DFT results

Crystal	System	Method	Volume [Å³/atom]	observed
orthorhombic NiGe	under uniaxial strain of +2% in the [001] direction	PET-OMAD-S (machine-learned potential)	13.2	unstrained NiGe (Pnma): volume 13.40 Å³/atom (diffraction)